Bi3AsAl4O12 [R3m] by MACE-MPA-0 (machine-learned potential) => elastic Debye temperature 333.2 K
TiSi3O8 [Immm] by r2SCAN => hole mass (harmonic mean over directions) 1.442 m_e, energy of mixing from TiO2 and SiO2 in the P42/mnm structure 76.09 meV/atom
MgCuO2 [I41/amd], (001) surface, 9.1 Å film by LDA => mean distance to the nearest neighbour 2.001 Å, shortest distance between two atoms 2.000 Å
TiGeSi [F222], (110) surface, 6.3 Å film by PBE (remark: doubtful: it includes the strain energy of another functional's geometry) => surface energy 1.59 J/m²
ReWMo2P4As4 [P1] by MACE-MPA-0 (machine-learned potential) => bulk modulus 158 GPa
MgZn3O4 [Pm-3m] by rigid-ion Morse (force field) => highest zone-centre vibration of the computed cell 669.2 cm⁻¹, energy of mixing from MgO and ZnO in the Fm-3m structure 2.578 meV/atom
orthorhombic CrAs, (010) surface, 3.6 Å thick film by PBE => net magnetic moment 1.34 μB per atom
ZrTiO4 [C2/m], (001) surface, 6.5 Å thick film by AM05 => electron affinity 4.56 eV
PdPtCu6 [Fm-3m] by PBE => formation energy -0.12 eV per atom
BaSrTi2O6 [I4mm] by r2SCAN (remark: doubtful) => hole mass (harmonic mean over directions) 1.230 m_e
4H-Ag [P63/mmc], Co substituting for Ag (site 1 of 2), 1 in 36 by LDA (remark: doubtful) => density of states within about 0.4 eV of the Fermi level 0.372 states/eV per atom, spin polarisation near the Fermi level -23.37 %
SnF2 [P41212], (001) surface, 6.4 Å film by PBE => surface energy 0.32 J/m²
FePt2Ni [P4/mmm], (110) surface, 5.8 Å film by LDA => net magnetic moment 1.14 μB per atom
BN [P-6m2], free-standing 2D crystal, 1 monolayer by SCAN => ionization potential 6.07 eV
RuBr3 [P6_3/mcm], S incorporated on the Br sublattice, substitution level 1/18 by r²SCAN+rVV10 => density of states within about 0.4 eV of the Fermi level 0.574 states/eV per atom
InGaZnO4 [R3m] by PBE => calculated widest gap near the Fermi level 1.210 eV, calculated gap between filled and empty levels 1.210 eV [experiment: InGaZnO4 (R-3m): band gap = 3.27 eV (powder, optical gap)]